Mn3PdTe4 in C2/m, Li substituting for Mn (next to 2 Mn and 6 Te), 1 in 12 by DFT (PBE) → density of states within about 0.4 eV of the Fermi level 0.498 states/eV per atom, spin polarisation near the Fermi level 15.33 %, net spin moment of the cell 18.55 μB, largest spin moment on one atom 3.883 μB
1T-SnSe₂ by DFT-LDA → calculated smallest direct gap 0.621 eV [experimental value: smallest direct gap 1.62 eV (optical measurement)]
In2 S1 Se1 in #160, two-dimensional (2D) nanosheet, 2-layer slab by PBE+D3(BJ) (remark: doubtful) → ionization potential 6.02 eV
Hf1 S1 Se1 in #11, two-dimensional (2D) nanosheet, 2-layer slab by PW91 (remark: doubtful: it includes the strain energy of another functional's geometry) → cleavage energy -0.02 J/m2
As3 Ga4 In4 P2 Sb3 in #5 by PET-OMat-S (machine-learned potential) → formation energy -0.19 eV/atom
Al1 In4 P5 (1 0 0) in #82, d_slab = 18.5 Å by HSE06@PBE → calculated band gap 1.63 eV [experimental value: Al0.2In0.8P (P63mc): band gap 1.8 eV (nanostructure, 300 K, broad cathodoluminescence peak assigned to the shell)]
Mn1 Pd1 in #123, neutral palladium vacancy (V_{Pd}), 32-site supercell by DFT (PBEsol) → density of states within about 0.4 eV of the Fermi level 0.538 states/eV per atom, net spin moment of the cell 0.001 μB, largest spin moment on one atom 3.683 μB
Hf3 S6 Se2 Zr1 in #8 by DFT-LDA → calculated widest gap near the Fermi level 0.285 eV, calculated gap between filled and empty levels 0.285 eV